DFT results

crystal & symmetry & system & theory & remark & result & measured \\
\hline
YRh$_4$Ga$_6$ & P$\bar{6}$m2, hexagonal & substitutional Au impurity at the Rh site (10-fold site), 1 in 12 & r2SCAN+rVV10 & doubtful: it includes the strain energy of another functional's geometry & substitution energy E$_{sub}$ 0.6 eV & - \\
La$_2$CuZn$_4$Al$_3$ & P$\bar{4}$m2, tetragonal & substitutional Cd impurity at the Al site (4-fold site), 6.67% Cd & optB88-vdW & - & density of states within about 0.4 eV of the Fermi energy 0.463 states/eV per atom & - \\
La$_2$Ni$_4$GaSi$_3$ & P$\bar{4}$m2, tetragonal & - & DFT-LDA & - & density of states within about 0.4 eV of the Fermi energy 0.707 states/eV per atom & - \\
hexagonal GaN & - & substitutional Au impurity at the Ga site, 1 in 18 & r2SCAN meta-GGA & - & cell length a 3.206 Å; cell parameter along the c axis 5.211 Å; average nearest-neighbor distance at the 4-coordinate dopant site 2.174 Å; relative change in mean atomic volume 1.960 % & - \\
BN & F-43m & Hg substituting for B, 1 in 27 & DFT (PBEsol) & doubtful: the moment doesn't fit the electron count, so bands are partly filled on this k-mesh & total spin magnetic moment of the cell 0.540 μ_B; largest local magnetic moment (spin contribution) 0.092 μ_B & - \\
Au$_2$AgZn & R$\bar{3}$m, rhombohedral & (10$\bar{1}$0) facet, 8.4 Å film & HSE06 hybrid DFT & doubtful: the cells may differ in a second way, such as a distortion that only some of them made, so their differences needn't come from the stated change & vacuum work function 4.5 eV & - \\
Ni$_4$ZnAl$_3$ & P4/mmm, tetragonal & (110) facet, 10.1 Å film & r2SCAN meta-GGA & - & density of states within about 0.2 eV of the Fermi energy 0.549 states/eV per atom & - \\
In4AlGa7P6As6 & P1 & - & DFT (PBEsol) & - & m$_h$* (harmonic average over directions) 0.128 mₑ; mixing enthalpy with respect to P1 In$_2$Ga$_4$P$_3$As$_3$ and P1 In$_2$Al$_4$P$_3$As$_3$ 2.334 meV atom⁻¹ & - \\
CaH$_2$PbO$_2$Br$_2$ & Cm, monoclinic & (010) facet, 9.7 Å film & r2SCAN meta-GGA & - & calculated band gap 3.5 eV & - \\
SrB$_2$MnO$_6$ & R$\bar{3}$, rhombohedral & neutral Mn on the Sr site, 40-atom cell & r2SCAN meta-GGA & - & mean radial displacement of the defect's first coordination shell (positive outward) -0.136 Å; displacement d$_{max}$ of the most displaced host atom 0.141 Å & - \\
ordered ZnS$_{0.75}$Te$_{0.25}$ & Cm, monoclinic & substitutional As impurity at the S site (site 5 of 6), 1 in 12 & r2SCAN meta-GGA & - & substitution energy E$_{sub}$ 2.1 eV & - \\
FeSi-type RuSi & - & - & HSE06 hybrid DFT & - & calculated largest E$_g$ near the Fermi energy 0.761 eV; calculated energy gap between occupied and unoccupied states 0.761 eV & band gap 0.31 eV (activated resistivity) \\
ordered Li$_2$PbSn$_{0.5}$Ge$_{0.5}$S$_2$Se$_2$ & P2, monoclinic & - & PET-OMat-S (machine-learned potential) & - & formation energy per atom -0.8 eV per atom & - \\
Pd6Ge2Sb & P-62m & (10-10) surface, 12.3 Å film & r2SCAN meta-GGA & - & γ$_{surf}$ 1.3 J/m² & - \\
TaRuRhGa & I-4m2 & (100) surface, 8.2 Å film & TM & doubtful: it includes the strain energy of another functional's geometry & γ$_{surf}$ 2.9 J/m² & - \\
HfZrCS & P$\bar{3}$m1, trigonal & - & HSE06 hybrid DFT & - & density of states within about 0.4 eV of the Fermi energy 0.174 states/eV per atom & - \\